Task: estimate the r2SCAN+D3(BJ) result for beta-V2O5 in P21/m.
Answer: volume 11.2 Å³ per atom
In experiments on V2O5 (Pmmn), the volume is 12.65 Å³/atom (diffraction).

Task: estimate the rev-vdW-DF2 result for SeO₂ in P2₁2₁2₁, orthorhombic.
Answer: volume 14.5 Å³ per atom
Experiment gives SeO2 (P42/mbc) a volume of 14.65 Å³/atom (173 K, diffraction).